First-principles data

magnesium silicon phosphide [Pmc2₁] by DFT-r2SCAN → theoretical bandgap 1.1 eV; vs experiment: MgSiP2 (chalcopyrite, I-42d): band gap 2.34 eV (UV-vis-NIR transmittance)
lithium zirconium nitride [P3̄m1] by DFT-HSE06 → theoretical bandgap 2.8 eV
CuLuTeSe [P3m1] by DD-r2SCANH with spin-orbit coupling → theoretical bandgap 1.5 eV
RbTlBi2Se4 [R-3m] by G0W0 with spin-orbit coupling → theoretical bandgap 0.7 eV
barium aluminum niobate [P6₃mc] by DFT-HSE06 → theoretical bandgap 4.3 eV
SnAl₈O₁₄ [C2/m] by DFT-HSE06 → theoretical bandgap 4.0 eV
VTlCs₂Se₄ [Fddd] by DFT-HSE06 → theoretical bandgap 2.5 eV
W₃TiN₆ [P6₃/mcm] by DFT-r2SCAN → theoretical bandgap 0.0 eV
Cs2AgAlF6 [Fm-3m] by DFT-HSE06 → theoretical bandgap 5.7 eV
Ti₃Mg₂O₈ [P6₃mc] by DFT-HSE06 → theoretical bandgap 4.4 eV
Hf₆C₅As₂ [P3̄m1] by r2SCAN+rVV10 → theoretical bandgap 0.0 eV
In₆Ga₆O₂₃As₂ [P321] by DFT-HSE06 → theoretical bandgap 2.5 eV